First-principles data

| Compound | Space group | System | Method | Remark | Result | measured |
|---|---|---|---|---|---|---|
| MgCdHgTe₃ | Imm2, No. 44 | neutral Te vacancy (next to 2 Cd and 2 Mg), 30-atom supercell, referenced to the pure elements | r2SCAN | - | formation energy 3.08 eV | - |
| AuScO2 | P63/mmc | (10-10) surface, 8.4 Å film | WC | - | computed band gap 1.93 eV | - |
| RbO | Immm, No. 71 | (100) slab, 10.4 Å slab | PBE | - | surface energy 0.41 J/m2 | - |
| In₄Te₂SeS | P3m1, No. 156 | Sb replacing Se, on 1 of 4 sublattice sites | LDA | doubtful | net spin moment of the cell 0.000 μB; largest spin moment on one atom 0.000 μB | - |
| Ti₂NbAl₃ | P3̄m1, No. 164 | - | PBEsol | - | elastic constant C33 285.9 GPa; elastic constant C44 43.48 GPa | - |
| Hf₂CO | R3̄m, No. 166 | (101̄0) slab, 5.6 Å slab | PBE | - | surface energy 2.42 J/m2 | - |
| breithauptite (nickel antimonide) | - | (112̄0) slab, 5.9 Å slab | PBE | - | work function 4.41 eV | - |
| InAl₂As₃ | P3m1, No. 156 | neutral As vacancy (next to 3 Al and 1 In), cell size N_atoms = 54 | LDA | doubtful: the moment doesn't fit the electron count, so bands are partly filled on this k-mesh | computed gap between filled and empty levels 0.000 eV | - |
| NiAs-type PtSn | P6₃/mmc, No. 194 | - | PBEsol | - | density of states within about 0.2 eV of the Fermi level 0.366 states/eV per atom; mean Fermi velocity 9.672 10⁵ m/s | - |
| WHfS₂Se₂ | P3m1, No. 156 | neutral antisite S on the Se sublattice (next to 3 W), 24-atom supercell, referenced to the pure elements | LDA | doubtful: it includes the strain energy of another functional's geometry | formation energy -0.68 eV | - |
| ScPd₅I₂ | I4/mmm, No. 139 | - | PBE+D3(BJ) | - | density of states within about 0.2 eV of the Fermi level 0.438 states/eV per atom | - |
| FeB-type hafnium monosilicide | - | (100) slab, 10.2 Å slab | r2SCAN | - | surface energy 2.62 J/m2 | - |
| ordered InSb₀.₅As₀.₅ | P4̄m2, No. 115 | - | PW91 | - | volume 32.6 Å³/atom | - |
| IrCoGeSi | P2₁, No. 4 | - | PET-OMat-S (machine-learned potential) | - | bulk modulus 137 GPa | - |
| NbMoS4 | Cm | sheet, 2 layers | PBE+D3(BJ) | - | cleavage energy 0.62 J/m2 | - |
| rhombohedral molybdenum disulfide | - | two-dimensional structure, 2-layer | HSE06 | doubtful: the step to a band edge, which was taken from another method's bands, may not hold here | ionization energy 5.83 eV | MoS2 (2H monolayer, P63/mmc): ionisation energy 6.02 eV (monolayer, UPS) |